Simulation summary

At the DFT-PBE level, RuCoCuAl3 (space group Amm2) (+2.4% axial strain along [100] at fixed cross-section) shows a calculated band gap Eg of 0.00 eV.

According to Stillinger-Weber (force field), wurtzite HgS (space group P63mc) has an atomic volume of 25.1 Å³ per atom. As measured, HgS (F-43m) has a volume of 25.05 Å³/atom (diffraction).

According to DFT (LDA), Sc2PBr (space group P4/mmm) (remark: doubtful) has a D(E) averaged from about 0.4 eV below to about 0.4 eV above EF of 0.913 states/eV per atom.

According to DFT-PBE, LiScFe2O4 (space group P4/mmm) has a D(E) averaged from about 0.2 eV below to about 0.2 eV above EF of 0.454 states/eV per atom, a DOS spin polarization near EF of -58.79 % and a largest atomic spin magnetic moment of 2.616 μB.

At the DFT-PBE level, Ag2CuSn (space group Pmn2_1) shows a D(E) averaged from about 0.2 eV below to about 0.2 eV above EF of 0.274 states/eV per atom.

According to HSE06@PBE, LuGa2AlO6 (space group R3) has a calculated band gap Eg of 5.05 eV.

At the DFT-r2SCAN level, rhombohedral lithium niobate (space group R3c) shows an atomic volume of 10.6 Å³ per atom. Experiment gives it a volume of 10.61 Å³/atom (293 K, diffraction).

At the DFT-PBE level, V4WCN4 (space group P3m1) (in the Nb4WCN4 lattice) shows a D(E) averaged from about 0.2 eV below to about 0.2 eV above EF of 0.350 states/eV per atom.

According to PET-MAD-S 1.6 (machine-learned potential), LaYPt4Pb4 (space group P4mm) has an atomic volume of 24.6 Å³ per atom.

According to DFT-PBEsol, Ta2VN3 (space group P-6m2) (remark: doubtful) has a D(E) averaged from about 0.2 eV below to about 0.2 eV above EF of 0.075 states/eV per atom.

At the DFT-PBEsol level, ilmenite-type manganese metagermanate (space group R-3) (biaxial ε∥ = +0.8%, (0001) plane) shows a largest atomic spin magnetic moment of 4.386 μB, an E_strain of 1.353 meV per atom and an average in-plane stress (tensile positive) of 2.868 GPa. In experiments on MnGeO3 (R-3), the ordered moment is 4.6 μB (for Mn, at 4.2 K, by neutron diffraction, on a powder).

At the DFT-PBE level, lutetium scandate (LuScO3) (space group P3m1) shows an atomic volume of 12.3 Å³ per atom.

According to PET-OMat-S (machine-learned potential), HfZrAs3Se (space group P4mm) (biaxial ε∥ = +2%, (110) plane) has an E_strain of 11.23 meV per atom and an average in-plane stress (tensile positive) of 4.363 GPa.

According to DFT-PBEsol, SrCaHf2O6 (space group Fm-3m) has an atomic volume of 13.6 Å³ per atom.

At the DFT-PBEsol level, fluorite-type AuGa2 shows a mean nearest-neighbour distance of 2.634 angstrom, a lattice parameter a of 6.083 angstrom and a mean distance d_avg of the 4 nearest atoms from the Ga site of 2.634 angstrom. As measured, it has a = 6.07 Å (fluorite type (C1)).

At the PET-OMat-S (machine-learned potential) level, ordered In0.5Al0.5As (space group P-6m2) shows an atomic volume of 25.6 Å³ per atom.

At the DFT-PBE level, NaNbN2 (space group R-3m) (+2% axial strain along [1-100] at fixed cross-section) shows an E_strain of 5.446 meV per atom and an applied uniaxial stress (σ > 0 for tension) of 7.358 GPa.

At the DFT-PBE level, Al2InN3 (space group Immm) (remark: without LO-TO splitting) shows a highest-frequency Γ mode without LO–TO splitting of 646 1/cm.

At the rigid-ion Morse (force field) level, Sr2TiSnO6 (space group Fm-3m) (biaxial ε∥ = +1%, (001) plane) shows an E_strain of 2.174 meV per atom and an average in-plane stress (tensile positive) of 2.685 GPa.

According to DFT-r2SCAN, defect chalcopyrite mercury gallium selenide (space group I-4) (biaxial ε∥ = +1%, (001) plane) has an atomic volume of 26.4 Å³ per atom.

At the DFT-PBE level, Li5Ni9P7 (space group P-6) shows a largest atomic spin magnetic moment of 0.000 μB.

At the PET-OMat-S (machine-learned potential) level, ordered Zr0.25Ti0.75O2 (space group Cmmm) (biaxial ε∥ = -1.6%, (010) plane) shows an atomic volume of 11.0 Å³ per atom.

At the PBE+U level, LiNiI3O9 (space group P-1) shows a largest atomic spin magnetic moment of 1.800 μB.

At the HSE06@PBE level, layered alpha-lithium aluminate (biaxial ε∥ = -2.4%, (0001) plane) shows a calculated Eg^dir of 8.902 eV.

According to optB88-vdW, MgLi (space group Pm-3m) (in the MgAg lattice) has a D(E) averaged from about 0.2 eV below to about 0.2 eV above EF of 0.397 states/eV per atom, a mean carrier speed at the Fermi energy of 9.338 10⁵ m/s, a shear modulus (VRH average) of 21.64 GPa, a transverse acoustic velocity vT in polycrystalline form of 3.910 km/s and a Debye temperature ΘD from the average sound velocity of 490.0 K.

At the PBE+D3(BJ) level, ordered W0.75Mo0.25Se2 (space group Pmm2) shows a calculated Eg^dir of 1.050 eV.

According to DFT (LDA), SrAl2PbO6 (space group P4/mmm) (under 2 GPa) has a D(E) averaged from about 0.2 eV below to about 0.2 eV above EF of 0.507 states/eV per atom.

According to DFT-PBE, Al2TaNbO8 (space group Cm) (biaxial ε∥ = +1%, (010) plane) has an E_strain of 2.392 meV per atom and an average in-plane stress (tensile positive) of 3.349 GPa.

At the rVV10 level, an ultrathin sheet of Bi2Ga2As3Br3 (remark: doubtful) shows a conduction band minimum below the vacuum level of 5.02 eV.

At the DFT-PBE level, an ultrathin sheet of BiSbS3 shows a mean nearest-neighbour distance of 2.755 angstrom, a geometric thickness (center to center of the outermost atoms) of 6.577 angstrom, a lattice parameter a of 3.988 angstrom and an average S-site bond length (first coordination sphere) of 2.834 angstrom.

According to MACE-MPA-0 (machine-learned potential), CrFe4B2Si (space group I4/mcm) (at 10 GPa) has an atomic volume of 9.2 Å³ per atom.

According to r²SCANh, TiZr2O6 (space group Immm) (under 1.5 GPa) has a calculated Eg^dir of 3.017 eV.